rutile GeO2 (space group P42/mnm) (at 15 GPa) was studied in PBE, where its lowest optical phonon at the zone centre (negative if imaginary) equals 119.9 cm⁻¹, its mean electronic relative permittivity equals 4.281, its long-wavelength refractive index (mean over directions) equals 2.069 and its birefringence (extraordinary less ordinary index) equals 0.079. In experiments on GeO2 (P42/mnm) at ambient pressure, the electronic permittivity is 4.1 (in the basal plane). In experiments on GeO2 (hexagonal, P3121) at ambient pressure, the size of the birefringence is 0.04. In experiments on GeO2 (tetragonal, rutile, P42/mnm) at ambient pressure, the refractive index is 2.05.
Within PET-MAD-S 1.6 (machine-learned potential), Sn2NF4Br (space group Pmmm) is found to have a lowest optical phonon at the zone centre (negative if imaginary) of -305.0 cm⁻¹.
Within PET-OMat-S (machine-learned potential), rhombohedral Li2IrMoO6 (space group R3) is found to have a lowest optical phonon at the zone centre (negative if imaginary) of 140.1 cm⁻¹.
monoclinic Ga6AsSb5 (space group Cm) was studied in PET-MAD-S 1.6 (machine-learned potential), where its lowest optical phonon at the zone centre (negative if imaginary) equals 49.13 cm⁻¹.
orthorhombic MgCuSe2 (space group Pmn2_1) was studied in PET-OMat-S (machine-learned potential), where its lowest optical phonon at the zone centre (negative if imaginary) equals 43.47 cm⁻¹.
Within GFN1-xTB (tight binding), GeSiC2 (space group P3m1) (+1.2% biaxial strain in the (11-20) plane) is found to have a lowest optical phonon at the zone centre (negative if imaginary) of 182.8 cm⁻¹.
Within PET-OMat-S (machine-learned potential), rhombohedral Co3GaSnS2 (space group R-3m) is found to have a lowest optical phonon at the zone centre (negative if imaginary) of 85.80 cm⁻¹.
TaMoN2 (space group P-6m2) was studied in PBEsol, where its lowest optical phonon at the zone centre (negative if imaginary) equals 156.1 cm⁻¹.
Within PBEsol, monoclinic GeSn2N4 (space group P2_1/m) (+1.8% [100]/[010] shear strain) is found to have a lowest optical phonon at the zone centre (negative if imaginary) of 61.02 cm⁻¹.
zinc-blende GaN (space group F-43m) (+2.4% biaxial strain in the (110) plane) was studied in PBEsol, where its lowest optical phonon at the zone centre (negative if imaginary) equals 489.5 cm⁻¹.
hexagonal hafnium diboride (+1.5% [0001] uniaxial strain) was studied in PBE, where its lowest optical phonon at the zone centre (negative if imaginary) equals 426.6 cm⁻¹.
Within PBE, tetragonal K2Ag2SeTe (space group P4mm) (+0.8% [001] uniaxial strain) is found to have a lowest optical phonon at the zone centre (negative if imaginary) of 11.95 cm⁻¹.
rhombohedral BAlN2 (space group R3m) was studied in PBEsol, where its lowest optical phonon at the zone centre (negative if imaginary) equals 300.7 cm⁻¹.
Within MEAM (force field), tetragonal MnCo4Ni3 (space group P-4m2) is found to have a lowest optical phonon at the zone centre (negative if imaginary) of 144.7 cm⁻¹.
Within PBE, an ultrathin sheet of YZrCl2 is found to have a lowest optical phonon at the zone centre (negative if imaginary) of 74.57 cm⁻¹.
Within PET-OMat-S+D3(BJ) (machine-learned potential), HfTiS4 (space group P-3m1) (+2% biaxial strain in the (0001) plane, other dimensions held) is found to have a lowest optical phonon at the zone centre (negative if imaginary) of -55.42 cm⁻¹.
An ultrathin sheet of lead monoxide (uniaxial Δa/a0 = +2%, with a the shortest lattice vector) was studied in SevenNet-0+D3(BJ) (machine-learned potential), where its lowest optical phonon at the zone centre (negative if imaginary) equals -65.78 cm⁻¹.
Within PBEsol, TlGaPAs (space group R3m) is found to have a lowest optical phonon at the zone centre (negative if imaginary) of 43.60 cm⁻¹.
Within SevenNet-0 (machine-learned potential), cubic Ba2TiMnO6 (space group Fm-3m) (remark: not the ground state) is found to have a lowest optical phonon at the zone centre (negative if imaginary) of -170.7 cm⁻¹.
Within PET-OMat-S (machine-learned potential), monoclinic HfNbV2O8 (space group P2) is found to have a lowest optical phonon at the zone centre (negative if imaginary) of -117.5 cm⁻¹.
Within r2SCAN, RuAl2 (space group Fddd) (-1% uniaxial strain along [100]) is found to have a lowest optical phonon at the zone centre (negative if imaginary) of 138.7 cm⁻¹.
Within PBE, orthorhombic BaMgTi2O6 (space group Pmm2) is found to have a lowest optical phonon at the zone centre (negative if imaginary) of 114.5 cm⁻¹, a mean electronic relative permittivity of 4.312 and a long-wavelength refractive index (mean over directions) of 2.076.
monoclinic titanic chloride (space group P2/c) (in the HfCl4 lattice) was studied in PBE+D3(BJ), where its lowest optical phonon at the zone centre (negative if imaginary) equals 33.39 cm⁻¹, its mean electronic relative permittivity equals 3.590 and its long-wavelength refractive index (mean over directions) equals 1.895.
BiSbSe3 (space group Immm) was studied in MACE-MPA-0 (machine-learned potential), where its lowest optical phonon at the zone centre (negative if imaginary) equals -83.54 cm⁻¹.